Simulation summary

With r²SCAN+rVV10, we obtain for SrCa(O2)2 in C2 an average volume per atom of 14 Å³/atom.
Calculations on Mg substituting for Si (Mg_Si) in α-silicon nitride with the study of a defect (r²SCAN, along one configuration coordinate) yield a full width at half maximum of the defect emission at 300 K of 0.67 eV and a defect electron-phonon coupling strength (Huang-Rhys S) of 8.7.
Calculations on the (021) monoclinic As1 Cu3 S3 Se1 surface in No. 8 with r2SCAN meta-GGA yield a surface energy per unit area of 0.3 J/m².
Calculations on trigonal Bi2 Pb2 Se5 in No. 164 with HSE06 hybrid DFT yield a calculated direct gap E_g^dir of 0.92 eV and a calculated SOC-corrected band gap of 0.28 eV.
With HSE06 hybrid DFT, we obtain for Al53SbN54 in R3 a calculated SOC-corrected band gap of 3.12 eV.
Calculations on monoclinic Cu1 Hg1 In1 Te3 in No. 8 with HSE06 hybrid DFT yield a calculated band-gap energy of 0.5 eV.
Calculations on cubic Laves phase LaIr2 with r2SCAN meta-GGA yield an average formation energy E_f for a vacancy set of 1.67 eV.
Calculations on a P interstitial defect (P_i) in trigonal Al1 Ga6 La2 in No. 164 with r2SCAN meta-GGA (remark: sensitive to the k-mesh, with the framework broken) yield a P–host binding energy for a single guest atom of -0.48 eV.
Calculations on orthorhombic Ga4 Mg4 Nd3 in No. 71 with r2SCAN meta-GGA yield a mass per unit volume of 5.30 g/cm³, an energy relative to competing phases of 8 meV per atom and a DOS(E_F) of 0.28 per eV per atom.
Calculations on TbMnO3 in P63cm with r2SCAN meta-GGA (remark: 4f levels left out) yield a calculated band-gap energy of 1.0 eV. In the lab, TbMnO3 (Pnma) shows a smallest direct gap of 1.7 eV (single crystal, 295 K, ellipsometry).
Calculations on cubic Rh31 Zn1 in No. 221 with r2SCAN meta-GGA yield a net spin moment of 0.0 μB per atom.
With DD-RSH-CAM, as a correction to r²SCAN, we obtain for the (100) orthorhombic Be2 Mg1 Se3 surface in No. 36 an ionisation potential of the most stable crystal face calculated with DD-RSH-CAM of 7.13 eV and a DD-RSH-CAM electron affinity of 2.17 eV.
Calculations on W2GaC in P63/mmc with r2SCAN meta-GGA yield an average volume per atom of 13 Å³/atom.
With r²SCAN+rVV10, we obtain for orthorhombic As1 Ge1 Se1 in No. 52 a calculated band-gap energy of 1.8 eV.
With the study of doping limits (r²SCAN+rVV10, against HSE06's band edges), we obtain for orthorhombic S3 Sb1 Sc1 in No. 62 a p-type pinning energy relative to the VBM of 0.55 eV and an E_CBM − E_pin for n-type doping of 0.368 eV.
With r²SCAN+rVV10, we obtain for monoclinic Al3 C3 Mn4 Sc2 in No. 15 a ΔH_f of -0.4 eV/atom.